First-principles data

PET-OMAD-S (machine-learned potential) gives InGa4P4Sb in R3m, no. 160 (-1% uniaxial deformation along [0001]) an average volume per atom of 22.6 Å³ per atom.
LDA predicts that γ-TiCu in P4/nmm has an average volume per atom of 13.4 Å³ per atom. Measurements on it find a volume of 14.22 Å³/atom (diffraction).
GGA-PBEsol gives Na2FI in R-3m, no. 166 an average volume per atom of 22.0 Å³ per atom.
PET-OMat-S (machine-learned potential) gives CoNiSi in P6_3/mmc, no. 194 an average volume per atom of 10.8 Å³ per atom.
GGA-PBEsol predicts that TiTaSiGe in Pmmm, no. 47 ((001)-plane biaxial strain: -3%) has an average volume per atom of 15.1 Å³ per atom.
GGA-PBEsol predicts that CuAu-ordered AgInSe2 has an average volume per atom of 27.3 Å³ per atom. Experiment gives AgInSe2 (I-42d) a volume of 27.00 Å³/atom (diffraction).
optB88-vdW gives BiCuSeO in P4/nmm an average volume per atom of 18.0 Å³ per atom.
GGA-PBEsol predicts that Ga4Al2P5As in Pmm2, no. 25 (under an applied pressure of 2 GPa) has an average volume per atom of 20.2 Å³ per atom.
MACE-MPA-0 (machine-learned potential) predicts that CaZn2 in P6/mmm (+1% biaxial strain in the (0001) plane) has an average volume per atom of 22.3 Å³ per atom.
GGA-PBE gives In3Al3P4As2 in Cm an average volume per atom of 24.4 Å³ per atom.
PET-MAD-S 1.6 (machine-learned potential) predicts that Sc2InAlN4 in I-4m2, no. 119 ((100)-plane biaxial strain: +0.8%) has an average volume per atom of 11.1 Å³ per atom.
PBE+D3 gives Mg3PAs in Pmm2, no. 25 an average volume per atom of 22.9 Å³ per atom.
GGA-PBEsol predicts that kappa-Fe3AlC (-0.75% uniaxial deformation along [001]) has an average volume per atom of 10.2 Å³ per atom.
r2SCAN+rVV10 gives ordered Ge0.125Si0.875C in P3m1, no. 156 (+2% uniaxial deformation along [0001]) an average volume per atom of 10.7 Å³ per atom.
MACE-MPA-0 (machine-learned potential) gives ZrMoN2 in R-3m an average volume per atom of 11.3 Å³ per atom.
PBE+D3(BJ) gives alpha-PbO in P4/nmm, no. 129 an average volume per atom of 20.3 Å³ per atom. Experimentally, it has a volume of 19.68 Å³/atom (77 K, diffraction).
PET-OMat-S (machine-learned potential) predicts that MnFe2Ni9 in P4/mmm (-0.8% biaxial strain in the (001) plane) has an average volume per atom of 11.0 Å³ per atom.
MACE-MPA-0 (machine-learned potential) predicts that Sr2RuSnO6 in I4/m (-1% biaxial strain in the (100) plane) (remark: not the ground state) has an average volume per atom of 13.1 Å³ per atom.
SevenNet-l3i5 (machine-learned potential) predicts that Sr2TiSnO6 in Fm-3m, no. 225 has an average volume per atom of 13.1 Å³ per atom.
SevenNet-0 (machine-learned potential) gives Cs2Cd2Br3Cl3 in R-3m an average volume per atom of 32.9 Å³ per atom.
SevenNet-l3i5 (machine-learned potential) predicts that Fe2CoAu in P4/mmm, no. 123 ((110)-plane biaxial strain: -3%) (remark: doubtful: it relaxed to a cell whose proportions differ from the given one's by over 8%) has an average volume per atom of 13.1 Å³ per atom.
WC gives BaHg2As2 in I4/mmm, no. 139 (-1.2% uniaxial deformation along [110]) an average volume per atom of 24.9 Å³ per atom.
rev-vdW-DF2 predicts that Cs2AuInBr6 in Fm-3m (at 0.5 GPa) has an average volume per atom of 33.4 Å³ per atom.
PBE+U predicts that CsFeS2O8 in P-3m1 has an average volume per atom of 17.0 Å³ per atom.
PBE+D3(BJ) gives ordered Cd0.5Zn0.5O in R3m, no. 160 an average volume per atom of 14.1 Å³ per atom.
GGA-PBE gives B3 AlAs ((001)-plane biaxial strain: -1.5%) an average volume per atom of 23.2 Å³ per atom. In experiments on unstrained AlAs (F-43m), the volume is 22.67 Å³/atom (diffraction).
PBE+U gives Cr2S2O9 in Fdd2, no. 43 an average volume per atom of 13.7 Å³ per atom.
GGA-PBEsol predicts that Y2InGaO6 in P-3m1 has an average volume per atom of 14.0 Å³ per atom.
GGA-PBE predicts that CaLaSn2O6 in R32 has an average volume per atom of 14.3 Å³ per atom.
r²SCAN gives CuSn in P4/mmm, no. 123 an average volume per atom of 18.4 Å³ per atom. Measurements on CuSn (P63/mmc) find a volume of 19.33 Å³/atom (diffraction).
PET-OMat-S (machine-learned potential) gives Mn3Fe2Ni5 in P4/mmm (+0.75% biaxial strain in the (001) plane) an average volume per atom of 12.1 Å³ per atom.
PET-OMAD-S (machine-learned potential) gives ordered Hf0.6Ti0.4N in R-3m, no. 166 (-1% uniaxial deformation along [0001]) an average volume per atom of 10.5 Å³ per atom.